{"compound": "ε-In₂S₃", "system": "-1% biaxial strain in the (11-20) plane", "lab value": "unstrained In2S3 (R-3c): volume 21.83 Å³/atom (diffraction)", "method": "DFT-HSE06", "mean atomic volume [Å3/atom]": 21.9}
{"compound": "Ca₄Au₄BiSb₃", "space_group": "P4̄3m", "method": "SevenNet-0 (machine-learned potential)", "shear modulus (VRH average) [GPa]": 14.23, "VRH-averaged elastic modulus E [GPa]": 39.13, "C11 [GPa]": 69.18, "C12 [GPa]": 43.70, "C44 [GPa]": 15.32, "isotropic Poisson ratio (VRH)": 0.375}
{"compound": "NaAgF2", "space_group": "P21/m", "system": "+2% uniaxial strain along [100]", "method": "DFT (LDA)", "mean atomic volume [Å3/atom]": 12.5}
{"compound": "Li₂TaNbSe₆", "space_group": "R3", "method": "MACE-MPA-0 (machine-learned potential)", "highest Γ-point phonon frequency of the simulation cell [1/cm]": 277.0, "ΔE_mix vs. R3c LiTaSe₃ and R3c LiNbSe₃ [meV/atom]": -0.360}
{"compound": "CuGaSe₂", "space_group": "P3m1", "lab value": "CuGaSe2 (chalcopyrite, I-42d): highest zone-centre phonon 273 cm⁻¹ (single crystal, E mode, Raman)", "method": "DFT-PBEsol", "remark": "without LO-TO splitting", "ω_max(Γ) [1/cm]": 268}
{"compound": "kesterite Cu₂ZnSnS₄", "method": "DD-RSH-CAM", "computed E_g^dir [eV]": 1.674}
{"compound": "Bi₃SbSe₃Te₃", "space_group": "R3m", "method": "r2SCAN+rVV10", "directionally averaged hole effective mass (harmonic mean) [mₑ]": 0.310}
{"compound": "HfTiZrSn", "space_group": "P4mm", "method": "DFT-r2SCAN", "basal-plane ρλ [10⁻¹⁶ Ω m²]": 10.13, "c-axis resistivity scaling figure of merit (ρ_0λ) [10⁻¹⁶ Ω m²]": 18.64}
{"compound": "wolframite InTaO₄", "system": "+4.5% shear strain between [100] and [010]", "method": "DFT-PBEsol", "total (electronic + ionic) dielectric constant": 18.1}
{"compound": "ZnMoN₂", "space_group": "P6₃/mmc", "method": "DFT-PBEsol", "total (electronic + ionic) dielectric constant": 32.7}
{"compound": "WRu₂", "space_group": "P6₃/mmc", "method": "DFT-r2SCAN", "electron-phonon resistivity at 300 K [μΩ cm]": 18.8}
{"compound": "Y₆InBiO₂", "space_group": "Fm3̄m", "system": "+1% uniaxial strain along [110], other dimensions held", "method": "DFT (LDA)", "density of states within about 0.2 eV of the Fermi energy [states/eV per atom]": 0.862, "energy relative to the unstrained structure [meV/atom]": 0.975, "σ (uniaxial, tension positive) [GPa]": 1.367}
{"compound": "La₂AgCu", "space_group": "Amm2", "method": "r2SCAN+D3(BJ)-ATM+SOC", "mean atomic volume [Å3/atom]": 26.4}
{"compound": "In₅AlP₄As₂", "space_group": "P3m1", "method": "DFT-HSE06", "computed band gap [eV]": 0.86}
{"compound": "XA-type Ti₂CoAl", "method": "DFT-PBEsol", "mean atomic volume [Å3/atom]": 13.9}
{"compound": "TiNb₂Si₂", "space_group": "P4/mbm", "method": "r2SCAN+rVV10", "density of states within about 0.2 eV of the Fermi energy [states/eV per atom]": 0.246}